According to DFT-HSE06, Ga3IrLa (I4mm) has a formation energy from the elements of -0.77 eV atom⁻¹. According to MS0, Ca2ScTaO6 (R-3) has a formation energy from the elements of -3.38 eV atom⁻¹. According to DFT (LDA), Cd4MgAgLa (P4/mmm) has a formation energy from the elements of -0.14 eV atom⁻¹. At the vdW-DF-cx level, Zr2S3Se (Pm) shows a formation energy from the elements of -1.70 eV atom⁻¹. According to MACE-MPA-0 (machine-learned potential), beryllium sulfide (BeS) (P42/mnm) has a formation energy from the elements of -1.02 eV atom⁻¹. In the lab, BeS (sphalerite, F-43m) shows a formation enthalpy of -56.1 kcal/mol (powder). At the MACE-MPA-0 (machine-learned potential) level, hafnon (hafnium silicate) shows a formation energy from the elements of -3.37 eV atom⁻¹. Experiment gives it a formation enthalpy of -2050 kJ/mol (powder, 298 K, drop solution calorimetry). At the SevenNet-0 (machine-learned potential) level, ZnNaCsS2 (C2/c) shows a formation energy from the elements of -1.04 eV atom⁻¹. At the DFT-r2SCAN level, aluminum thiophosphate (AlPS4) (I-4) shows a formation energy from the elements of -0.71 eV atom⁻¹.